[HSE06] La₂YCu₃O₆ (C2/m), constrained to the YIn₂Cu₃O₆ lattice: theoretical direct gap Eg,dir = 3.727 eV
[PBE] SnPtS₃Se (Ima2): theoretical direct gap Eg,dir = 0.750 eV
[GLLB-SC] SrFCl (P4/nmm), on the lattice of BaFCl: theoretical direct gap Eg,dir = 9.466 eV
[LDA] tetragonal perovskite SrZrO₃: theoretical direct gap Eg,dir = 3.697 eV
[HSE06@PBE] InGa₃S₄ (P3m1), constrained to the InGa₃Se₄ lattice: theoretical direct gap Eg,dir = 1.350 eV
[GW (G0W0 from PBE)] Al3PAsSb (P3m1), -2% uniaxial strain along [11-20]: theoretical direct gap Eg,dir = 1.031 eV
[HSE06+D3(BJ)] ScYO3 (R-3c), on the lattice of ScLuO3: theoretical direct gap Eg,dir = 5.179 eV
[PBE0@PBE] Sn₃PbS₂Se₂, two-dimensional (2D) nanosheet, biaxially strained in plane by -0.75%: theoretical direct gap Eg,dir = 2.289 eV
[HSE06@PBE] HfZr₂GeO₈ (P4̄m2), under 16 GPa pressure: theoretical direct gap Eg,dir = 2.812 eV
[PBE] AgZn₃SbO₆ (R3̄c): theoretical direct gap Eg,dir = 0.299 eV
[PBEsol] ZnSiO3 (R32), -1% uniaxial strain along [0001]: theoretical direct gap Eg,dir = 3.642 eV
[PBEsol] GeSi₃O₈ (C2/m), biaxially strained by -2.4% in the (001) plane, cell otherwise fixed: theoretical direct gap Eg,dir = 4.615 eV
[GW (G0W0 from PBE)] KNbO₃ (Pm3̄m): theoretical direct gap Eg,dir = 2.988 eV
[r2SCAN] Sc₃Ga₂AlN₆ (Cm), under 4 GPa pressure: theoretical direct gap Eg,dir = 2.563 eV
[HSEsol] Bi₂Te₃ (R3̄m): theoretical direct gap Eg,dir = 0.490 eV [lab value: smallest direct gap 0.18 eV]
[rev-vdW-DF2] CsRbScTlCl₆ (F4̄3m): theoretical direct gap Eg,dir = 3.297 eV
[HSE06] LaTaO4 (P-4m2): theoretical direct gap Eg,dir = 4.092 eV
[HSE06@PBE] Sr₃HfZr₂O₉ (Cmmm): theoretical direct gap Eg,dir = 5.668 eV
[GLLB-SC] Y₂AlBN₄ (Cm), under 7.5 GPa pressure: theoretical direct gap Eg,dir = 4.186 eV
[LDA] AlBN2 (P3m1): theoretical direct gap Eg,dir = 5.105 eV
[GW (G0W0 from LDA)] SnSSe (Cc): theoretical direct gap Eg,dir = 2.434 eV
[GLLB-SC] tetragonal PbTiO3 (P4mm), -1% biaxial strain in the (001) plane: theoretical direct gap Eg,dir = 4.019 eV
[HSE06@PBE] MgZn₂O₃ (Cmc2₁): theoretical direct gap Eg,dir = 3.594 eV [lab value: MgZn2O3 (alloy, P63mc): band gap 3.99 eV (film, optical transmission)]
[PBE] ZrTiO₄ (Pmn2₁), under biaxial strain of +1% in the (001) plane: theoretical direct gap Eg,dir = 3.244 eV [lab value: unstrained ZrTiO4 (alloy, Pbcn): band gap 3.65 eV (diffuse reflectance at room temperature)]